First-principles data

Crystal  Symmetry  expt.  Theory  Bulk modulus B_0 [GPa]
A-lanthana  -  bulk modulus = 113 GPa (powder, high-pressure equation of state)  PET-MAD, Reuss's bound at 300 K, on a structure that the potential relaxed and DFT didn't  103
rock-salt titanium carbide  -  bulk modulus = 242.2 GPa (NaCl structure, from elastic constants)  RPBE  239
ReB4  P63/mmc  -  revPBE, Reuss's bound, as under hydrostatic pressure  293
chromium germanium carbide MAX phase  -  bulk modulus = 182 GPa (MAX phase)  AM05  223
scheelite hafnium germanate  -  bulk modulus = 242 GPa (high-pressure angle-dispersive powder X-ray diffraction)  r2SCAN0  255
calcite-type manganese carbonate  -  bulk modulus = 108 GPa (compression equation of state)  r2SCAN+U, Reuss's bound at 300 K  101
skutterudite LaRu4Sb12  -  bulk modulus = 98 GPa  GGA-PBE  95
GdAl2  Fd-3m  bulk modulus = 78 GPa  LDA  85